Computed values

Calculations on a (11-20) film of NbN (about 9 Å thick) with DFT (PBE) yield a workfunction of 4.07 eV.
Calculations on the (10-10) facet of 2H-CuGaO2 (13.1 Å thin film) with HSE06+D3(BJ) yield a theoretical E_gap of 1.92 eV. When bulk CuGaO2 (delafossite) is measured, the optical gap is 3.6 eV (direct absorption edge).
With RPBE, we obtain for the (10-10) surface of Zr3CN2 in P-3m1 (11.3 Å film) (remark: doubtful: it includes the strain energy of another functional's geometry) a surface energy σ of 2.41 J/m^2.
With HSEsol, we obtain for the (100) facet of ordered Hf0.5Ti0.5O2 in I-4m2, tetragonal (7.7 Å thin film) an electron affinity χ of 3.24 eV.
With DFT (PBEsol), we obtain for the neutral O vacancy (site 2 of 8) in ordered Zr0.25Ti0.75O2 in Pm, monoclinic (periodic cell with 24 atoms) a theoretical largest gap near E_F of 2.664 eV and a theoretical gap between the highest occupied and lowest unoccupied levels of 0.167 eV.
With DFT (PBEsol), we obtain for the (010) facet of scandium aluminum gallium nitride Sc4AlGaN6 in C2/m, monoclinic (9.2 Å thin film) an electron affinity χ of 2.46 eV.
Calculations on orthorhombic MnYO3 with DFT (PBEsol) yield a cell length a of 5.576 Å, a b lattice parameter of 7.536 Å, a lattice parameter c of 5.223 Å, a ρ_calc of 5.807 g/cm³, a mean nearest-neighbor separation of 2.022 Å and a shortest interatomic distance of 1.967 Å. Measurements on it find a = 5.803, b = 7.364, c = 5.242 Å (experimental value quoted from Alonso et al., on the paper's own axes). Measurements on MnYO3 (hexagonal, P63cm) find a density of 5.14 g/cm³ (single crystal).
Calculations on Co3Ti3Si2Ge in P-6, hexagonal with DFT (PBE) yield a V/N of 13.2 Å3/atom.
Calculations on the (010) facet of hafnium tantalum carbide HfTa2C3 in Immm, orthorhombic (9.0 Å thin film) with DFT (PBEsol) yield a density of states within about 0.2 eV of the Fermi energy of 0.201 states/eV per atom.
Calculations on ordered W0.5Mo0.5Te2 in P-6m2, hexagonal with optB88-vdW yield an elastic constant C13 of 11.21 GPa, an elastic constant C33 of 40.47 GPa and an elastic constant C44 of 13.48 GPa.
With DFT (PBE), we obtain for Al4PSb3 in Cm a ΔE_f of -0.24 eV per atom.
Calculations on the (110) facet of intermetallic AuPdZn2 in Fm-3m, cubic (8.8 Å thin film) with r2SCAN meta-GGA (remark: doubtful) yield a density of states within about 0.2 eV of the Fermi energy of 0.337 states/eV per atom.
Calculations on the neutral Hf vacancy (site 1 of 2) in barium strontium hafnium oxide BaSr2Hf3O9 in P4/mmm, tetragonal (30-atom simulation cell, with respect to the elemental phases) with DFT (PBEsol) yield a ΔE_f of 17.18 eV.
With PW91, we obtain for the neutral Ta vacancy (site 1 of 2) in potassium lithium tantalum oxide KLiTa2O6 in R3, rhombohedral (periodic cell with 30 atoms) a theoretical gap between the highest occupied and lowest unoccupied levels of 0.714 eV.
With r2SCAN meta-GGA, we obtain for the titanium aluminum silicide TiAlSi in Fdd2, orthorhombic a theoretical E_gap of 0.00 eV.
With DFT (PBEsol), we obtain for the cobalt tungsten molybdenum silicide CoWMo2Si8 in Immm, orthorhombic a density of states within about 0.4 eV of the Fermi energy of 0.308 states/eV per atom, a Hill-averaged shear modulus G_H of 141.4 GPa, a VRH Young's modulus of 346.9 GPa and a highest Gamma-point phonon wavenumber of the calculated cell of 437.5 cm⁻¹.
With HSE06@PBE, we obtain for Ge2N2O in Cmc21, orthorhombic a theoretical E_gap of 3.84 eV.
With DFT (PBE), we obtain for FeB-type NiY a V/N of 20.3 Å3/atom. Experiment gives it a volume of 20.34 Å³/atom (diffraction).
With r2SCAN meta-GGA, we obtain for Au2Pb in Fd-3m a cell length a of 8.045 Å. When it is measured, a = 7.914 Å (cubic Laves phase, 300 K, x-ray diffraction).
Calculations on the (100) facet of Co2LaGeSi in I4mm, tetragonal (8.0 Å thin film) with DFT (PBE) yield a density of states within about 0.2 eV of the Fermi energy of 0.724 states/eV per atom.
With DFT (PBEsol), we obtain for the (100) facet of PNbS4 in I-4, tetragonal (14.1 Å thin film) (remark: doubtful: the cells may differ in a second way, such as a distortion that only some of them made, so their differences needn't come from the stated change) a workfunction of 5.61 eV.
Calculations on Zn replacing Si in A15 V3Si (with 12.5% zinc) with PW91 (remark: doubtful) yield a density of states within about 0.4 eV of the Fermi energy of 1.221 states/eV per atom.
With DFT (PBEsol), we obtain for the neutral O vacancy in a sheet of niobium oxide NbO2 (supercell of 36 atoms at an in-plane biaxial strain of +1%) (remark: doubtful) a workfunction of 6.79 eV.
With r2SCAN meta-GGA, we obtain for Zn replacing Pd in strontium palladium arsenide SrPd2As2 in P2/m, monoclinic (substituted fraction x = 1/12) a cell length a of 4.252 Å, a b lattice parameter of 4.255 Å, a lattice parameter c of 5.656 Å, an average distance from the dopant site to its 4 nearest neighbors of 2.587 Å and a ΔV_atom/V_atom of 1.084 %.